{"compound": "magnesium germanium nitride (MgGeN2)", "space_group": "R-3m, #166", "method": "DFT (PBEsol)", "static dielectric constant ε_0": 22.1}
{"compound": "β-Si3N4", "space_group": "P63/m", "method": "DFT (r2SCAN)", "density ρ [g cm⁻³]": 3.202, "mean nearest-neighbour distance [Å]": 1.731, "a [Å]": 7.605, "lattice parameter c [Å]": 2.905, "⟨d_NN⟩ (Si site, 4-fold coordination) [Å]": 1.734, "experimental value": "density 3200 kg/m³ (β), a = 7.602, c = 2.906 Å (150 K, diffraction)"}
{"compound": "Ag3Zn3Ge2", "space_group": "Pmm2, #25", "system": "biaxial ε_∥ = +2.4%, (001) plane", "method": "r²SCAN+D3(BJ)-ATM", "volume per atom [Å³ per atom]": 16.5}
{"compound": "3R-AgScO2", "method": "DFT (PBE)", "density ρ [g cm⁻³]": 5.413, "mean nearest-neighbour distance [Å]": 2.100, "a [Å]": 3.241, "lattice parameter c [Å]": 18.69, "⟨d_NN⟩ (Sc site, 6-fold coordination) [Å]": 2.135, "experimental value": "a = 3.211, c = 18.538 Å (3-layer polytype, powder)"}